Simulation summary

Q: What does DFT (PBE) give for marcasite-type RuAs2 (space group Pnnm) (+2.4% biaxial strain in the (001) plane)?
A: The mean atomic volume is 18.0 Å3/atom.
In experiments on unstrained RuAs2 (Pnnm), the volume is 16.61 Å³/atom (diffraction).

Task: estimate the DFT (LDA) result for ZrSSe (space group P3m1, #156).
Answer: mean atomic volume 22.2 Å3/atom

Task: estimate the DFT (PBEsol) result for rutile-type chromium(IV) oxide (uniaxial strain ∥ [001]: +0.5%).
Answer: mean atomic volume 9.3 Å3/atom
Experimentally, unstrained CrO2 (P42/mnm) has a volume of 9.50 Å³/atom (diffraction).

Task: estimate the DFT (PBEsol) result for MnFePd3Co3 (space group P2/m, #10) (ε_biax = +1.5% in the (010) plane).
Answer: mean atomic volume 12.7 Å3/atom

Task: estimate the DFT (PBEsol) result for CuVOTe (space group P4/nmm, #129).
Answer: mean atomic volume 15.2 Å3/atom

Q: What does CHGNet 0.3.0 (machine-learned potential) give for monoclinic aluminum orthoniobate (uniaxial strain ∥ [001]: -1%)?
A: The mean atomic volume is 12.2 Å3/atom.

Q: What does PET-OMat-S (machine-learned potential) give for ordered Ta0.5Nb0.5N (space group Pmm2, #25)?
A: The mean atomic volume is 11.0 Å3/atom.

Q: What does GFN1-xTB (tight binding) give for ordered W0.5Mo0.5S0.75Se1.25 (space group P3m1, #156)?
A: The mean atomic volume is 18.4 Å3/atom.